DFT results

orthorhombic SnSe [Pnma, #62], sheet, 4L by r²SCAN → electron affinity 3.6 eV; vs experiment: SnSe (orthorhombic (GeS-type, Pnma)): electron affinity = 4.03 eV ((100) face, photoemission plus optical absorption)
Pb5S4Se [C2/m, #12], (010) face, 6.4 Å slab by rSCAN → electron affinity 4.3 eV
InGaSSe [P3m1], sheet, 2 layers by PBE+D3 (remark: doubtful) → electron affinity 4.2 eV
HgZnSSe [P3m1, #156], (11-20) face, 8.1 Å slab by HSE06@PBE → electron affinity 4.2 eV
clinopyroxene MgGeO3 [C2/c], (001) surface, 5.1 Å film by PBEsol (remark: doubtful: the cells may differ in a second way, such as a distortion that only some of them made, so their differences needn't come from the stated change) → electron affinity 3.8 eV
Bi2Se3 [Pnma], (100) surface, 17.5 Å film by r²SCAN → electron affinity 4.2 eV
PbSe [Cmcm], sheet, 2 layers by rev-vdW-DF2 → electron affinity 3.6 eV; vs experiment: PbSe (Fm-3m): electron affinity = 4.2 eV
Sb4Se3Te3 [Pm, #6], sheet, 2L by PBE+D3(BJ) (remark: doubtful: the k-points may have missed a band edge, or a crossing of bands) → electron affinity 4.0 eV
tetragonal LaNbO4, (001) face, 5.7 Å slab by PBE0@PBE → electron affinity 1.4 eV
BiSI [Pnma, #62], (010) face, 6.2 Å slab by r²SCAN → electron affinity 4.0 eV; vs experiment: BiSI (Pnma): electron affinity = 4.3 eV (film, nanostructure, UPS ionisation energy minus optical gap)
BiSbSeTe2 [R3m, #160], sheet, 3L by PBE+D3(BJ) (remark: doubtful) → electron affinity 4.6 eV
WSSe [P-3m1, #164], sheet, 4L by HSE06@PBE → electron affinity 3.2 eV
Pb2CdS2Se [P-3m1, #164], (10-10) face, 14.2 Å slab by LDA → electron affinity 4.3 eV
CsLiBr2 [P4/nmm, #129], (100) face, 10.5 Å slab by HSE06@PBE → electron affinity 1.5 eV
Bi2SSeTe [R3m, #160], sheet, 2L by PBE+D3 (remark: doubtful) → electron affinity 5.3 eV
Mg3SSe2 [P3m1, #156], (11-20) face, 6.2 Å slab by PBE0@PBE → electron affinity 2.6 eV
In6Te3SeS2, sheet by PBEsol (remark: doubtful) → electron affinity 4.1 eV
NaLi2Sc3N3Cl3 [Cm, #8], (010) face, 5.0 Å slab by r²SCAN → electron affinity 2.5 eV
B2 CsI, (110) face, 12.7 Å slab by PBEsol → electron affinity 1.5 eV; vs experiment: CsI (Pm-3m): electron affinity = 0.1 eV
rutile-type SiO2, (100) face, 12.7 Å slab by PBE → electron affinity 3.9 eV; vs experiment: SiO2 (phase not stated): electron affinity = 0.9 eV
AlN [Fm-3m, #225], (001) face, 18.2 Å slab by HSE06@PBE → electron affinity 1.1 eV; vs experiment: AlN (phase not stated): electron affinity = 1.9 eV (clean surface, approximate)
SnSeS [Imma, #74], (110) face, 8.0 Å slab by r²SCAN → electron affinity 5.1 eV
tetragonal SrTiO3 [I4/mcm], (100) surface, 5.6 Å film by r²SCAN → electron affinity 2.1 eV; vs experiment: SrTiO3 (Pm-3m): electron affinity = 3.9 eV
KCl, (110) film, slab thickness of about 8 Å by PBEsol → electron affinity 1.4 eV